Computed values

Within hybrid DFT (HSE06), GaSc2YN4 (Pmm2, No. 25) (cell parameters taken from YIn2GaN4) is found to have a theoretical direct band gap of 3.716 eV.
TaP (Cmcm, No. 63) was studied in PET-MAD-S 1.6 (machine-learned potential), where its mean atomic volume equals 15.0 Å³/atom.
Within DFT-PBEsol, ZnZr2Mg (P4mm, No. 99) is found to have a ⟨ρλ⟩ (orientational average) of 13.06 10⁻¹⁶ Ω m², a ρλ figure of merit for basal-plane transport of 10.44 10⁻¹⁶ Ω m², an out-of-plane (c-axis) ρλ product of 26.25 10⁻¹⁶ Ω m², a VRH Poisson's ratio of 0.291, a polycrystalline longitudinal sound velocity of 4.734 km/s and a v_t (polycrystal) of 2.570 km/s.
AlNi6Zr (P4/mmm, No. 123) was studied in DFT (r2SCAN), where its mean atomic volume equals 11.9 Å³/atom.
TiSi3C4 (Pmm2, No. 25) (biaxially strained by -0.5% in the (001) plane) was studied in DFT (r2SCAN), where its mean atomic volume equals 11.0 Å³/atom.
CuPdBa2 (R3m, No. 160) was studied in hybrid DFT (HSE06), where its mean atomic volume equals 38.0 Å³/atom.
Cu2TlCsBr3Cl (P1, No. 1) (+2.4% (001) biaxial strain, out-of-plane dimension fixed) was studied in DD-RSH-CAM+SOC, where its theoretical direct band gap equals 5.273 eV.
Within hybrid DFT (HSE06), TiAu5 (Cmmm) is found to have a mean atomic volume of 17.4 Å³/atom.
TaN (Pm-3m, No. 221) was studied in DFT-PBEsol, where its mean atomic volume equals 12.5 Å³/atom. When TaN (P6/mmm) is measured, the volume is 11.31 Å³/atom (diffraction).
Bi2CsF7 (Cmmm, No. 65) (-0.75% [001] uniaxial strain) was studied in DFT (r2SCAN), where its theoretical direct band gap equals 4.258 eV.
GaIn2Au (R3m, No. 160) was studied in hybrid DFT (HSE06), where its formation energy equals -0.08 eV/atom.
Within r2SCAN+D3(BJ), PoCl (C2/m, No. 12) is found to have a mean atomic volume of 30.9 Å³/atom.